| Crystal | Symmetry | Case | Theory | Remark | Result | experimental value |
|---|---|---|---|---|---|---|
| AgIrLa2 | R-3m | - | SevenNet-0 (machine-learned potential) | - | mean atomic volume 29 Å³/atom | - |
| IrCr | Cmmm | (100) face, thickness t = 8.6 Å | PBEsol | - | work function 4.7 eV | - |
| AlZn4Au3Y2 | P-4m2 | Ni incorporated on the Zn sublattice (site 3 of 3), 1 of 16 replaced | PBEsol | - | substitution energy E_sub 0.0 eV | - |
| L12 Pt3Ti | - | Cu incorporated on the Ti sublattice, 1 of 8 replaced | HSE06 | doubtful | substitution energy E_sub 2.2 eV | - |
| ZnK4P2 | R-3m | - | PBEsol | - | a-axis lattice constant 5.580 Å; lattice parameter c 25.93 Å; crystal density 2.021 g cm⁻³; mean distance to the closest neighbouring atom 2.811 Å; nearest-neighbor distance averaged over P atoms 2.197 Å | a = 5.664 Å (single crystal, single-crystal X-ray diffraction) |
| TaSnTiS6 | Cm | 2D sheet, 1 monolayer | r2SCAN+D3(BJ) | - | ΔE_f -1.0 eV atom⁻¹ | - |
| Sn6In2CuAu3 | P-3m1 | - | r2SCAN | - | mean atomic volume 24 Å³/atom | - |
| CoZnTe2O6 | P2_1/c | - | r2SCAN+rVV10 | - | mean atomic volume 12 Å³/atom | - |